Computed values

We ran SOGGA on orthorhombic HfTi2N2 [Immm] (remark: doubtful: it includes the strain energy of another functional's geometry) and found that its formation energy is -1.72 eV per atom. When tetragonal K2TlVSe4 [I-42m] is calculated with DFT (r2SCAN), the formation energy is -1.05 eV per atom. When trigonal BaCu2GeSe4 [P3_121] is calculated with DFT-PBEsol, the formation energy is -0.72 eV per atom. We ran PET-OMat-S (machine-learned potential) on rhombohedral Co2PdNi2 [R-3m] and found that its formation energy is 0.06 eV per atom. When monoclinic PtPd3Se8 [C2/m] is calculated with HSE06+D3(BJ) (remark: doubtful: it includes the strain energy of another functional's geometry), the formation energy is -0.36 eV per atom. When monoclinic HfS2Cl2 [C2/m] is calculated with rev-vdW-DF2, the formation energy is -1.57 eV per atom. We ran hybrid DFT (HSE06) on tetragonal Zr4NiCu [I422] (remark: doubtful: it includes the strain energy of another functional's geometry) and found that its formation energy is -0.15 eV per atom. We ran r²SCAN+SOC on Au5Ag4Zn [P4/mmm] (remark: doubtful: it includes the strain energy of another functional's geometry) and found that its formation energy is -0.11 eV per atom. When cubic Hf2Ir6B [Fm-3m] is calculated with MACE-MPA-0 (machine-learned potential), the formation energy is -0.88 eV per atom. We ran PET-MAD-S 1.6 (machine-learned potential) on PtBiSe [P213] and found that its formation energy is -0.39 eV per atom. We ran optB86b-vdW on TiV2C2 [Immm] (remark: doubtful: it includes the strain energy of another functional's geometry) and found that its formation energy is -0.71 eV per atom. When Mn3V3Si2 [Pn-3m] is calculated with WC (remark: doubtful: it includes the strain energy of another functional's geometry), the formation energy is -0.27 eV per atom. When orthorhombic Mg4YAg [Pmma] is calculated with OFR2 (remark: doubtful: it includes the strain energy of another functional's geometry), the formation energy is -0.13 eV per atom. When tetragonal YAu2 [I4/mmm] is calculated with DFT-PBEsol, the formation energy is -0.88 eV per atom. In the lab, YAu2 (I4/mmm) shows a formation enthalpy of -253.8 kJ/mol (high-temperature direct synthesis calorimetry). When tetragonal Sr2MnRh4Sb3 [P-4m2] is calculated with DFT-PBEsol (remark: not the ground state), the formation energy is -0.58 eV per atom. When monoclinic BaSrY2O5 [Cm] is calculated with DFT (LDA) (remark: doubtful: it includes the strain energy of another functional's geometry), the formation energy is -3.45 eV per atom. When triclinic NiIrCu12 [P-1] is calculated with DFT (r2SCAN), the formation energy is 0.03 eV per atom. We ran DFT-PBEsol on W2MoCrN4 [P-6m2] and found that its formation energy is -0.48 eV per atom. We ran MACE-MPA-0 (machine-learned potential) on rhombohedral TiGa3O6 [R3] and found that its formation energy is -2.22 eV per atom. We ran r²SCAN+D3(BJ) on monoclinic zirconium triselenide [P2_1/m] and found that its formation energy is -1.25 eV per atom. When monoclinic Co3Ga2SnGe [C2/c] is calculated with DFT-PBEsol (remark: doubtful: it relaxed to a cell whose proportions differ from the given one's by over 8%), the formation energy is -0.19 eV per atom. When monoclinic Li3Ba2TaN4 [C2/c] is calculated with LAK (remark: doubtful: it includes the strain energy of another functional's geometry), the formation energy is -1.03 eV per atom. When monoclinic Zr5Se3S [Cm] is calculated with SOGGA11 (remark: doubtful: it includes the strain energy of another functional's geometry), the formation energy is -1.31 eV per atom. We ran DFT-PBEsol on hexagonal TaNbN2 [P-62m] and found that its formation energy is -1.33 eV per atom.